Computed values

crystal & symmetry & case & method & remark & volume [Å^3/atom] & measured \\
\hline
ScPb$_{2}$TaO$_{6}$ & P4/mcc, tetragonal & - & HSE06 hybrid DFT & - & 13 & - \\
Ta5Mn4Co & P4/mmm & - & PET-OMat-S (machine-learned potential) & - & 14 & - \\
Cu$_{2}$In$_{2}$Te$_{3}$S & C2, monoclinic & +1.6% uniaxial strain along [001] & r2SCAN meta-GGA & - & 28 & - \\
TaPt & Pm-3m & - & DFT (PBEsol) & - & 17 & - \\
antifluorite Rb$_{2}$O & Fm$\bar{3}$m, cubic & at 1.5 GPa & DFT (PBEsol) & - & 24 & Rb2O (Fm-3m) at ambient pressure: volume 25.52 Å³/atom (diffraction) \\
MoCuO$_{4}$ & Cmmm, orthorhombic & - & r2SCAN meta-GGA & - & 11 & MoCuO4 (P-1): volume 11.13 Å³/atom (diffraction) \\
LiCd$_{2}$GaSe$_{3}$S & Cm, monoclinic & Cm order with 50% unlike pairs & DFT (PBEsol) & - & 25 & - \\
La$_{2}$Fe$_{4}$AsPN$_{2}$ & Amm2, orthorhombic & spins ferromagnetic & HSE06 hybrid DFT & doubtful: it relaxed to a cell whose proportions differ from the given one's by over 8% & 16 & - \\
CCl$_{3}$F$_{3}$Si & C2/m, monoclinic & - & HSE06+D3 & - & 22 & volume 21.24 Å³/atom (diffraction) \\
Pt3Cu2 & R-3m & - & EAM (force field) & - & 13 & - \\
KTaO$_{3}$ & Pm$\bar{3}$m, cubic & - & PET-OMat-S (machine-learned potential) & - & 13 & volume 12.69 Å³/atom (298 K, diffraction) \\
KCl$_{3}$ & R$\bar{3}$m, rhombohedral & - & r2SCAN meta-GGA & - & 38 & - \\
Y$_{3}$CuAg$_{2}$Mg$_{3}$ & P$\bar{6}$2m, hexagonal & - & PET-MAD-S 1.6 (machine-learned potential) & - & 23 & - \\
CuInSn & R3m, rhombohedral & - & SevenNet-0 (machine-learned potential) & - & 22 & - \\
CSe$_{2}$ & Pnma, orthorhombic & - & r2SCAN+D3(BJ) & - & 29 & - \\
Ta$_{2}$MoCo$_{6}$Al$_{3}$ & P4/mmm, tetragonal & - & DFT (PBEsol) & - & 12 & - \\